Calculated properties

| formula | space group | experiment | theory | V/N [Å³/atom] |
|---|---|---|---|---|
| Hg5Zn7S12 | I-4 | - | r²SCANh | 22 |
| Bi3 Ge3 La1 S3 Se9 | R3c, No. 161 | - | r2SCAN | 26 |
| AuSb2 | Pa-3 | volume = 24.60 Å³/atom (diffraction) | r2SCAN | 25 |
| K2NiF6 | Fm-3m | - | r2SCAN | 14 |
| O8 V2 W1 | P2₁2₁2₁, No. 19 | - | r²SCAN+U | 14 |
| Ca1 O6 Ti2 Zn1 | P4₂mc, No. 105 | - | r²SCANh | 10 |
| C3 Cr4 N1 | Fmm2, No. 42 | - | r2SCAN | 8 |
| Cs1 Rb2 Te4 V1 | Pnma, No. 62 | - | r²SCAN+rVV10 | 41 |